Computed values

At the PET-OMat-S (machine-learned potential) level, ZnPbS<sub>2</sub> (P3m1) (remark: without LO-TO splitting) shows a highest zone-center phonon frequency of 293 cm-1.
In the lab, SiS2 (Ibam) shows a formation enthalpy of -250 kJ/mol (298 K, thermochemical tables). According to DFT (PBE), SiS<sub>2</sub> (C2) (remark: doubtful: it includes the strain energy of another functional's geometry) has a formation energy of -0.5 eV/atom.
At the DFT (PBE) level, AlCuNBr (I2<sub>1</sub>2<sub>1</sub>2<sub>1</sub>) (remark: doubtful: it includes the strain energy of another functional's geometry) shows a formation energy of -0.5 eV/atom.
According to r2SCAN meta-GGA, Al<sub>8</sub>Cu<sub>2</sub>PtRu (C222) (under biaxial strain of -0.75% in the (001) plane) has a density of states within about 0.4 eV of the Fermi level of 0.391 states/eV per atom, an energy relative to the unstrained cell of 1.078 meV/atom and a mean in-plane stress, positive in tension of -1.583 GPa.
At the Stillinger-Weber (force field) level, Zn<sub>3</sub>CdS<sub>2</sub>Se<sub>2</sub> (P3m1) (+2.4% [1-100] uniaxial strain, lateral dimensions fixed) shows an energy relative to the unstrained cell of 4.702 meV/atom and a uniaxial stress, positive in tension of 2.819 GPa.
At the DFT (PBE) level, ZnCdMg<sub>2</sub>O<sub>4</sub> (P3m1) (under biaxial strain of +1.2% in the (11-20) plane) shows an energy relative to the unstrained cell of 1.828 meV/atom and a mean in-plane stress, positive in tension of 1.971 GPa.
At the DFT (PBE) level, NbAlSr<sub>2</sub>O<sub>6</sub> (P4/mmm) shows a density of 5.268 g/cm³, a mean distance to the nearest neighbour of 2.101 Å, a lattice constant a of 3.959 Å, a lattice constant c of 7.865 Å and a mean distance from the Al site to its 6 nearest neighbours of 1.975 Å.
According to PBE0, Ba2ZrTiO6 (P4/mmm) has a theoretical smallest direct gap of 4.587 eV.
According to DFT (PBE), ZrSnSiO<sub>6</sub> (P2) has a formation energy of -2.4 eV/atom.
According to DFT (PBE), TiScLa<sub>2</sub>O<sub>6</sub> (P4/mmm) has a density of states within about 0.2 eV of the Fermi level of 0.498 states/eV per atom, a spin polarisation near the Fermi level of 13.73 % and a largest spin moment on one atom of 0.199 μB.
In experiments on MgO (periclase), the formation enthalpy is -143.81 kcal/mol (single crystal, 298.15 K, macrocrystal). According to r2SCAN meta-GGA, sodalite-type MgO has a formation energy of -2.8 eV/atom.
Experimentally, unstrained TiC (Fm-3m) has a longitudinal speed of sound of 10.03 km/s (298 K), a transverse speed of sound of 6.1 km/s (ceramic, 96% dense, pulse-echo ultrasonic) and a Debye temperature of 860 K (calorimetric). At the MACE-MPA-0 (machine-learned potential) level, TiC (Fm-3m) (on the lattice of TiN) shows a longitudinal speed of sound in a polycrystal of 11.41 km/s, a transverse speed of sound in a polycrystal of 6.773 km/s and an elastic Debye temperature of 1053 K.
At the MACE-MPA-0 (machine-learned potential) level, ReThB<sub>4</sub> (Cmmm) (under biaxial strain of +1% in the (001) plane) shows a volume of 11 Å³/atom.
According to rev-vdW-DF2, SeBr (Aea2) (at 2 GPa) has a theoretical band gap of 0.7 eV.
At the GW (G0W0@PBE) level, Ti2N2O (Cmc21) shows a theoretical smallest direct gap of 3.481 eV.
At the PET-MAD-S 1.6 (machine-learned potential) level, ScAgCs<sub>2</sub>Cl<sub>6</sub> (P4/mmm) shows a volume of 30 Å³/atom.
At the PBE+D3(BJ) level, HfSSe (P2/m) (+0.5% axial strain in the [001] direction) shows a lowest optical phonon at the zone centre (negative if imaginary) of 57.66 cm⁻¹.
At the GFN1-xTB (tight binding) level, Ga<sub>2</sub>In<sub>3</sub>ScN<sub>6</sub> (Cm) shows a volume of 13 Å³/atom.
At the rev-vdW-DF2+U level, TiHf<sub>2</sub>N<sub>2</sub>O (I4/mmm) shows a theoretical band gap of 0.0 eV.
According to DFT (PBE), Ni5CuSn6 (P-3m1) has a volume of 18 Å³/atom.
According to DFT (PBEsol), Fe3O4 (Fd-3m) (at 8 GPa) (remark: doubtful) has a density of states within about 0.4 eV of the Fermi level of 0.507 states/eV per atom and a spin polarisation near the Fermi level of -56.01 %.
In experiments on Sn (tetragonal, I41/amd), the shear modulus is 18 GPa (298 K). In experiments on Sn (β (tetragonal), I41/amd), the Young's modulus is 44 GPa. According to DFT (PBE), bct Sn (I4/mmm) has a density of states within about 0.2 eV of the Fermi level of 0.572 states/eV per atom, a mean Fermi velocity of 14.65 10⁵ m/s, a shear modulus (Hill average) of 9.72 GPa, a Young's modulus (Hill average) of 27.22 GPa, an elastic constant C11 of 48.92 GPa and an elastic constant C12 of 41.85 GPa.
According to r2SCAN meta-GGA, Al<sub>2</sub>InSc<sub>2</sub>N<sub>5</sub> (Immm) (+3% [100] uniaxial strain, lateral dimensions fixed) has a hole mass (harmonic mean over directions) of 0.585 m_e, an energy relative to the unstrained cell of 12.96 meV/atom and a uniaxial stress, positive in tension of 13.09 GPa.
According to DFT (PBEsol), NbTaAl<sub>2</sub>O<sub>8</sub> (Cm) (under biaxial strain of +1.2% in the (001) plane) (remark: doubtful) has a hole mass (harmonic mean over directions) of 2.884 m_e.